Computed values

MgGe2Zn4O7 (space group R3m) by HSE03 → calculated direct gap Eg,dir 1.219 eV
Zr2Nb2CoIrSi4 (space group C222, No. 21) by HSE06 (remark: doubtful) → ΔEf -0.6 eV per atom
BaSe (space group P63/mmc) by vdW-DF-C09 → volume per atom 35 Å^3/atom; vs measured: BaSe (Fm-3m): volume = 35.94 Å³/atom (diffraction)
Heusler LuPd2Sn by r2SCAN+SOC → DOS near EF (about ±0.2 eV) 0.411 states/eV per atom, average Fermi velocity 6.040 10⁵ m/s
Cd2HgSeTe2 (space group C2, No. 5) by PBEsol (remark: doubtful) → electron effective mass 0.26 mₑ
InAlTe2 (space group I4/mcm, No. 140) by SG4 → ΔEf -0.3 eV per atom
Mg2CaBN3 (space group P6_3/mmc, No. 194) by PBEsol → ΔEf -0.9 eV per atom
Lu2PdAg (space group P4/mmm, No. 123) by r²SCAN (remark: doubtful) → DOS near EF (about ±0.2 eV) 0.534 states/eV per atom, average Fermi velocity 7.042 10⁵ m/s